Within r2SCAN+U, Mo1 O6 V3 in #146 is found to have a ρ_calc of 5.40 g/cm3 and a decomposition energy (negative if stable) of 14 meV per atom.

delafossite CuTaN2 in R-3m was studied in r2SCAN+rVV10, where its V/N equals 12.3 Å³ per atom. Experiment gives CuTaN2 (R-3m) a volume of 12.38 Å³/atom (293 K, diffraction).

K1 La1 S3 Tl2 in #11 was studied in r2SCAN+rVV10, where its heat of formation equals -1.42 eV/atom.

Within r2SCAN+rVV10, NiW2S6 in P-3m1 is found to have a calculated band gap of 0.00 eV.

Within strained cells' levels (r2SCAN, without spin-orbit coupling), Se2 Sn3 Te1 in #62 (temperature: 600, bands: hse06, carriers: electrons, doping: 19) is found to have a deformation potential Ξ of the conduction band of 4.5 eV.

The (110) surface of FeB-type MnB in Pnma was studied in DFT-r2SCAN, where its work function φ equals 4.50 eV.

Within Boltzmann transport with scattering in proportion to the density of states (r2SCAN's bands fitted to HSE06's, with spin-orbit coupling), α-As4S4 (temperature: 600, bands: hse06, doping: 21) is found to have a Seebeck coefficient α with DOS-proportional scattering at an n-type doping level of 10²¹ cm⁻³ and 600 K of -3 μV K⁻¹ and a S (p-type, 10²¹ cm⁻³, 600 K, 1/τ ∝ DOS) of 6 μV K⁻¹.

Ba4HfAs4 in P-43n was studied in DFT-r2SCAN, where its ρ_calc equals 5.34 g/cm3, its decomposition energy (negative if stable) equals -63 meV per atom and its atomization energy per atom equals 4.26 eV/atom.

Within HSE06+D3, hexagonal ZnTe in #186 is found to have a heat of formation of -0.52 eV/atom. When ZnTe (F-43m) is measured, the formation enthalpy is -28.1 kcal/mol (298 K).

Within Boltzmann equation in r2SCAN, monazite-type LaVO4 is found to have an off-diagonal share of the lattice thermal conductivity at 300 K from r2SCAN Boltzmann transport of 18.97 %, a κL,max/κL,min at 300 K (r2SCAN, BTE) of 1.33, a r2SCAN phonon thermal conductivity κph in the direction of poorest heat conduction at 300 K of 2.00 W/mK, a mean ratio of phonon line width to phonon frequency at 300 K (DFT-BTE, r2SCAN) of 2.97 % and a mean κ_lat at T = 300 K obtained by solving the phonon Boltzmann equation with r2SCAN force constants of 2.27 W/mK.

Within r2SCAN+rVV10, As3 Ga1 Ge1 Mg1 in #9 is found to have a V/N of 23.9 Å³ per atom.

Within DFT-r2SCAN, Ge1 Hf1 O6 Ti1 in #14 (temperature: 300) is found to have a c-axis lattice thermal conductivity at 300 K from the Boltzmann transport equation with r2SCAN of 3.37 W/mK.

Within at 0 K, r2SCAN, K3 O12 Rb1 Ta4 in #229 is found to have a largest clamped electro-optic coefficient of 101.25 pm/V, a constant-strain EO figure of merit n³r in the most favorable direction of 1087.1 pm/V and a max. n³r^S/ε (ε parallel to the field) of 6.57 pm/V.

Within DFT-r2SCAN, Al2 Nb1 O12 Ta1 Ti2 in #8 is found to have a V/N of 10.3 Å³ per atom.

Within Boltzmann equation in PET-OMat, on a structure that the potential relaxed and DFT didn't, Co1 Mg3 O4 in #166 (temperature: 300) is found to have a relative coherence contribution to the lattice thermal conductivity at 300 K (BTE, machine-learned potential) of 4.00 %, a four-phonon scattering rate normalized to the total rate for heat-carrying phonons at 300 K (BTE with MLP force constants) of 9.0 %, a κ-weighted median phonon MFP (MLIP, BTE, 300 K) of 14.1 nm, a lattice thermal conductivity along the a axis at 300 K from the Boltzmann transport equation with a machine learning interatomic potential of 19.24 W/mK, a BTE-calculated LTC along the b axis at 300 K using a machine-learning force field (MLFF) of 19.24 W/mK and a phonon thermal conductivity along the c axis at 300 K from the BTE with an ML potential of 10.20 W/mK.

Within DFT-r2SCAN, the (111) facet of Ga5 Ta2 Zn1 in #115 is found to have a work function φ of 4.44 eV.